DFT results

rhombohedral Ca2 La1 Se6 Ta1 [R3̄, no. 148] by TPSSh => computed E_gap 1.30 eV
SrC₂-I, (001)-plane biaxial strain: -4.5% by HLE17 => computed E_gap 2.48 eV
rhombohedral Al2 In1 N4 Sc1 [R3̄m, no. 166], under 5 GPa pressure by HSE => computed E_gap 2.69 eV
orthorhombic Ba1 Br5 Sb1 Sr3 [Imm2, no. 44], biaxially strained by -2.4% in the (010) plane, cell otherwise fixed by DSH => computed E_gap 2.76 eV
monoclinic Al4 Ga1 In1 N3 P3 [Cm, no. 8], -1.5% uniaxial deformation along [100] by r²SCAN => computed E_gap 0.73 eV
rhombohedral S1 Te1 W1 [R3m, no. 160] by r²SCAN+D3(BJ) => computed E_gap 0.74 eV
fluorite-type SrCl₂, (111)-plane biaxial strain: +2.4% by evGW0@r²SCAN => computed E_gap 7.96 eV [experiment: unstrained SrCl2 (Fm-3m): band gap = 7.5 eV]
tetragonal S2 Ti1 [P4₂/mnm, no. 136] by HISS (remark: doubtful) => computed E_gap 0.66 eV [experiment: S2 Ti1 (P-3m1): band gap = 0.3 eV (give or take 0.1, an indirect gap, at an unstated temperature, by angle-resolved photoemission, on a nearly stoichiometric sample)]
tetragonal Ag1 Cu1 Hg1 Pb1 Te4 [I4̄, no. 82], fixed AgCuHgGeTe₄ cell by HSE => computed E_gap 0.00 eV
orthorhombic As1 Mg2 O6 Sb1 [Cmcm, no. 63] by r²SCAN => computed E_gap 3.64 eV
monoclinic Al1 As4 Ga2 In1 [Cm, no. 8] by rMGGAC => computed E_gap 1.85 eV
trigonal N1 Zr6 [P3̄1m, no. 162] by SCAN => computed E_gap 0.00 eV
PbCdSTe [R3m] by HSE => computed E_gap 1.16 eV
orthorhombic Mg3 S1 Se2 [Immm, no. 71] by SCAN => computed E_gap 2.62 eV
cubic Ga1 Ir1 Mg1 Ti1 [F4̄3m, no. 216] by HSE03 => computed E_gap 1.51 eV
trigonal Ga1 In1 Mo2 O8 [P3̄m1, no. 164] by GGA-PBEsol => computed E_gap 3.11 eV
triclinic Br1 Ca1 Cl5 Mg1 Tl2 [P1, no. 1] by DD-r²SCANH => computed E_gap 5.80 eV
ScTiAuGa [P4mm] by LDA => computed E_gap 0.00 eV
tetragonal Ag4 Cu1 Si1 [P4/mmm, no. 123] by HISS => computed E_gap 0.00 eV
hexagonal In5 Sr1 [P6/mmm, no. 191], +3.38% [112̄0]/[0001] shear strain by HSE => computed E_gap 0.00 eV
tetragonal Br4 Si1 [I4̄2m, no. 121], under 2 GPa pressure by LDA => computed E_gap 3.41 eV
orthorhombic Ga5 Sb3 Te3 [Pmm2, no. 25], fixed Al₅Sb₃Te₃ cell by mBJ => computed E_gap 0.56 eV
Hf4NiZn [Cmmm] by HISS => computed E_gap 0.00 eV
orthorhombic Ca1 O4 Sn1 Sr1 [Pmc2₁, no. 26] by GW (G₀W₀@HSE06) => computed E_gap 5.01 eV